Simulation summary

Compound & Symmetry & Case & Functional & Remark & Result & experiment \\
\hline
orthorhombic As$_{3}$RbSn$_{3}$ & #62 & - & r²SCAN+rVV10 & - & crystallographic density D$_{x}$ 5.27 g/cm3; formation energy ΔE$_{cp}$ relative to the most competing phases -47 meV per atom; cohesive energy 3.22 eV/atom & - \\
Th2N2Te & I4/mmm & (105) surface & r²SCAN+rVV10 & - & γ$_{surf}$ 1.11 J m⁻² & - \\
orthorhombic Cd$_{2}$MgSSe$_{2}$ & #36 & - & TASK & - & theoretical E$_{g}$^dir − E$_{g}$ (TASK) 0.00 eV & - \\
tetragonal Sr$_{12}$Al$_{14}$O$_{33}$ (S12A7) & #82 & H in an interstitial position ($\mathrm{H_{i}}$) & r²SCAN, against HSE06's band edges & - & donor transition level below the conduction band minimum 0.26 eV; deepest defect level measured from the nearest band edge 0.26 eV; acceptor level above the VBM 2.57 eV; formation energy of H_i⁺ at the VBM relative to H$_{2}$ gas -2.52 eV & - \\
La2ZnO4 & P42/ncm & - & r²SCAN & - & net magnetization 0.00 μ_B/atom & - \\
hexagonal KSbZn & #194 & - & HSE & - & theoretical direct band gap 1.42 eV & - \\
orthorhombic B$_{14}$Ca$_{7}$Rh$_{20}$ & #69 & - & r²SCAN & +3.85 eV and +4.01 eV on other faces & E$_{ads}$(C) − E$_{ads}$(O) (r2SCAN) 3.231 eV & - \\
triclinic Cu$_{16}$Ga$_{15}$S$_{8}$Se$_{24}$W & #1 & - & r²SCAN & - & atomic volume 21.0 Å³ per atom & - \\
tetragonal BiLa$_{2}$Te & #141 & - & GGA-PBEsol & - & atomic volume 34.0 Å³ per atom & - \\
orthorhombic CSiTi$_{3}$ & #63 & (011) slab & r²SCAN & - & γ$_{surf}$ 2.30 J m⁻² & - \\
hexagonal AlHf$_{4}$N$_{3}$ & #194 & - & r²SCAN & - & Wulff shape elongation 1.21; flatness of the crystal's equilibrium form 1; Wulff area fraction of the main facet family 50.8 %; average surface energy of the equilibrium crystal shape 2.03 J m⁻²; formation energy of a 5 nm nanoparticle -1.320 eV/atom; Wulff shape sphericity Ψ 0.94 & - \\
orthorhombic Ga$_{5}$Pd$_{2}$Sc$_{5}$ & #71 & (012) slab & GGA-PBEsol & - & γ$_{surf}$ 1.40 J m⁻² & - \\
tetragonal Ge$_{8}$HfMg$_{16}$P$_{32}$Sn$_{7}$ & #82 & - & r²SCANh & - & atomic volume 23.4 Å³ per atom & - \\
Cu2S & P43212 & - & HSE & - & atomic volume 15.1 Å³ per atom & volume = 15.02 Å³/atom (diffraction) \\
orthorhombic PdSe$_{2}$Sn & #31 & (010) slab & r²SCAN+rVV10 & - & γ$_{surf}$ 0.53 J m⁻² & - \\
trigonal Au$_{4}$In$_{2}$Sn$_{3}$Zn & #156 & - & r²SCAN & - & bulk modulus K 70 GPa & - \\
stishovite (silicon(IV) oxide) & - & - & r²SCAN & - & crystallographic density D$_{x}$ 4.27 g/cm3; formation energy ΔE$_{cp}$ relative to the most competing phases 143 meV per atom; cohesive energy 6.33 eV/atom & density = 4.29 g/cm³ (stishovite, quenched, zero pressure), cohesive energy = 1809.7 kJ/mol, or 6.252 eV per atom (stishovite, 298 K, enthalpy of atomisation from thermochemical data) \\
orthorhombic HgRb$_{2}$Se$_{2}$ & #55 & - & r²SCAN+rVV10 & - & atomic volume 35.5 Å³ per atom & - \\
monoclinic Fe$_{3}$Na$_{3}$O$_{8}$Ti & #10 & - & r²SCAN+U & - & bulk modulus K 110 GPa & - \\
monoclinic In$_{5}$Lu$_{6}$O$_{18}$Y & #8 & - & r²SCANh & - & enthalpy of formation -2.99 eV/atom & - \\
MgCoNi & Cmcm & - & r²SCAN & - & bulk modulus K 124 GPa & - \\
Fe2Al3 & I4/mmm & - & r²SCAN & - & shear modulus 101 GPa; elastic modulus 238 GPa & - \\
monoclinic Sb$_{4}$Se$_{3}$Te$_{3}$ & #8 & - & HSE06+D3 & - & net magnetization 0.00 μ_B/atom & - \\
monoclinic Ag$_{16}$AsIn$_{15}$S$_{16}$Se$_{16}$ & #5 & - & HSEsol & - & atomic volume 25.4 Å³ per atom & - \\